- CoAl4As4Se in R3m: PBEsol net magnetic moment 0.17 μB/atom
- MnFeAl in P4/nmm: r2SCAN (remark: doubtful: it relaxed to a cell whose proportions differ from the given one's by over 8%) net magnetic moment 1.44 μB/atom
- Y2Co3RuP4 in C222: PBEsol net magnetic moment 0.12 μB/atom
- L12 PtNi3, +1% (001) biaxial strain: r²SCAN+rVV10 net magnetic moment 0.72 μB/atom; vs experimental value: unstrained PtNi3 (Cu3Au type (L1_2), ordered, Pm-3m): saturation moment per atom 0.38 μB (annealed, ordered; extrapolated to 0 K)
- MnCoNi4 in Pmm2, external pressure of 10 GPa: PBEsol net magnetic moment 0.80 μB/atom
- V3S2Se4 in P-3m1: r2SCAN net magnetic moment 0.35 μB/atom
- VCr in Pm-3m, at the lattice parameters of VMo: LDA net magnetic moment 0.00 μB/atom
- TiTaCd2 in P4/mmm: SCAN+rVV10 net magnetic moment 0.29 μB/atom
- OsHBr6 in C2/m, external pressure of 8 GPa: mBEEF net magnetic moment 0.00 μB/atom
- VRuPtAu in Pmmm: WC (remark: doubtful) net magnetic moment 0.11 μB/atom
- Fe3Si in Fm-3m, -0.8% axial strain in the [001] direction: r2SCAN net magnetic moment 1.65 μB/atom; vs experimental value: unstrained Fe3Si (D0_3, Fm-3m): saturation moment per atom 1.15 μB (polycrystal, 300 K, MPMS magnetometry)
- PdNi2Al in P4/mmm: HSE12 (remark: doubtful: the cell isn't fully relaxed) net magnetic moment 0.29 μB/atom
- TaV3CN3 in P4mm, at the lattice parameters of TaNb3CN3: LDA net magnetic moment 0.18 μB/atom
- Cu2MnGeS2Te2 in Fmm2: TASK net magnetic moment 0.62 μB/atom
- InGdPtGe2 in I-4m2: PBEsol net magnetic moment 1.37 μB/atom
- CuSeO3 in P2_1/m, at the lattice parameters of AgSeO3: HSE06 net magnetic moment 0.20 μB/atom; vs experimental value: unstrained CuSeO3 (Pnma): saturation moment per atom 0.16 μB (powder, SQUID magnetometry in 1 T)